First-principles data

When AlB2 (P6/mmm) is calculated with v2-sregTM, the electronic DOS in a window of about ±0.2 eV centered on the Fermi energy is 0.123 states/eV per atom.
When MnRh2In (P4/mmm) is calculated with r2SCAN+SOC, the magnetic moment is 1.16 μB per atom.
We ran SCAN0 on Ca2AlCrF10 (P-1) and found that its largest single-site spin moment (m_max) is 2.864 μB.
We ran r2SCAN+D3(BJ) on CdAsI (P21/m) (on the lattice of CdSbI) and found that its incompressibility is 4 GPa.
We ran HSE06 hybrid DFT on SrCa3Co2Ag2N2 (Fmmm) and found that its cell volume per atom is 18.9 Å3/atom.
We ran MS-PBEl on RhPd3 (C2/m) and found that its electronic DOS in a window of about ±0.2 eV centered on the Fermi energy is 1.822 states/eV per atom and its average electron speed at the Fermi level is 2.577 10⁵ m/s.
When La3Co2N6 (I4/mmm) is calculated with PET-OMat-S (machine-learned potential), the VRH shear modulus G is 42.65 GPa, the Young's modulus (Voigt–Reuss–Hill average) is 116.3 GPa, the C11 is 209.1 GPa, the C12 is 116.4 GPa, the C13 is 89.20 GPa and the C33 is 273.5 GPa.
We ran HSE06+D3(BJ) on TiNbSe (P4/nmm) and found that its electronic DOS in a window of about ±0.2 eV centered on the Fermi energy is 0.389 states/eV per atom.
We ran r2SCAN meta-GGA on WRuCu (I4mm) (+2% biaxial strain in the (110) plane, other dimensions held) and found that its mean nearest-neighbour (NN) spacing is 2.624 angstrom, its min. W–1NN distance is 2.610 angstrom and its maximum distance from W to its first-shell neighbors is 3.168 angstrom.
When IrRhZnAl (P42/mmc) is calculated with AM05 (remark: doubtful: it includes the strain energy of another functional's geometry), the ΔE relative to the F-43m configuration is 10.25 meV/atom.
We ran DFT-LDA on Y2Fe2CGe2 (C2/m) and found that its computed E_gap is 0.00 eV.
We ran r2SCAN meta-GGA on PdCo2Sn4 (C2/m) (-0.8% biaxial strain in the (100) plane) and found that its electronic DOS in a window of about ±0.2 eV centered on the Fermi energy is 0.580 states/eV per atom, its strain energy Es is 1.464 meV/atom and its ⟨σ∥⟩ (tension positive) is -1.677 GPa.
We ran DFT (PBEsol) on Ca2CuF8 (C2/m) (+2% biaxial strain in the (010) plane) and found that its largest single-site spin moment (m_max) is 0.500 μB, its strain energy Es is 4.242 meV/atom and its ⟨σ∥⟩ (tension positive) is 3.119 GPa.
We ran DFT-LDA on alpha-oxygen (O) (+2% uniaxial strain along [010]) (remark: doubtful: a reported test of magnetic order or of stability may not show what is said of it) and found that its magnetic moment is 1.00 μB per atom.
When In2AlSb3 (Cmcm) is calculated with SevenNet-l3i5 (machine-learned potential) (remark: doubtful: it relaxed to a cell whose proportions differ from the given one's by over 8%), the formation enthalpy is 0.00 eV/atom.
When an atomically thin sheet of InTe (on the lattice of InSe) is calculated with r2SCAN meta-GGA, the VBM depth below vacuum is 5.14 eV.
We ran r2SCAN meta-GGA on CeAu2Ga2 (I4/mmm) and found that its formation enthalpy is -0.63 eV/atom.
When Pb2SiS4 (Ama2) is calculated with r2SCAN meta-GGA, the cell volume per atom is 24.9 Å3/atom. Experimentally, Pb2SiS4 (P21/c) has a volume of 24.43 Å³/atom (diffraction).
We ran MS-PBEl on C7H6N4Te (P-1) and found that its computed E_gap is 1.86 eV.
We ran r2SCAN meta-GGA on Ag3Ru4 (R-3m) (+2% biaxial strain in the (0001) plane) and found that its cell volume per atom is 15.6 Å3/atom.
We ran r2SCAN+rVV10 on Sr3Fe2O4Cl2 (I4/mmm) and found that its electronic DOS in a window of about ±0.4 eV centered on the Fermi energy is 0.225 states/eV per atom, its spin polarization around the Fermi energy is -66.97 % and its largest single-site spin moment (m_max) is 3.450 μB. As measured, Sr3Fe2O4Cl2 (I4/mmm) has an ordered moment of 2.82 μB (for Fe).
We ran HSE06 hybrid DFT on Ru2Ir3Ag3 (Pmm2) (on the lattice of Ru2Co3Ag3) and found that its electronic DOS in a window of about ±0.2 eV centered on the Fermi energy is 0.857 states/eV per atom.
We ran PET-OMat-S (machine-learned potential) on ZrNi7 (P-6m2) (remark: without LO-TO splitting) and found that its top zone-centre optical mode is 270 cm⁻¹.
When Lu2NiGa (P4/mmm) is calculated with r2SCAN meta-GGA, the electronic DOS in a window of about ±0.2 eV centered on the Fermi energy is 0.494 states/eV per atom and the average electron speed at the Fermi level is 4.968 10⁵ m/s.